Simulation summary

1. LaPdAs in I4$_{1}$md, No. 109: BEEF-vdW (remark: without LO-TO splitting) highest zone-center phonon 218 cm-1
2. Ni$_{2}$CuIn$_{2}$ in P3m1, No. 156: r²SCAN volume 15.8 Å³/atom
3. C6H10Cl4N4Sn in P-1: HSE06+D3 (remark: doubtful: two programs disagree under rVV10) lattice constant b 7.435 Å
4. GeTiO3 in P4mm, at 4 GPa: HSE06 calculated band gap 2.69 eV
5. SrZrIrAl in F-43m, No. 216: r²SCAN electron effective mass 0.26 m_e
6. K$_{2}$PbTa$_{2}$O$_{7}$ in I4/mmm, No. 139: SevenNet-0 (machine-learned potential) bulk modulus 98 GPa
7. C$_{8}$H$_{9}$FN$_{2}$O$_{3}$ in P-1, No. 2: HSE06+D3 (remark: doubtful) hole mass (harmonic mean over directions) 2.676 m_e
8. Ti$_{2}$Co$_{8}$Zn$_{3}$InGa$_{2}$ in I4/mmm, No. 139: r2SCAN+rVV10 calculated band gap 0.00 eV
9. ScTaPt4Ga2 in P-6m2: LDA density of states within about 0.2 eV of the Fermi level 0.461 states/eV per atom
10. VO in P-62m, No. 189: TASK (remark: doubtful: the run may have ended in a false, metastable or unconverged electronic or spin state) magnetic moment 0.51 μB/atom
11. K2UO4 in Cmmm: r2SCAN+D3(BJ) lowest optical phonon at the zone centre (negative if imaginary) 66.75 cm⁻¹, mean electronic relative permittivity 2.811, long-wavelength refractive index (mean over directions) 1.677
12. PbO in Pm-3m, No. 221: HSE06 volume 15.9 Å³/atom [measured: PbO (P4/nmm): volume = 19.67 Å³/atom (182 K, diffraction)]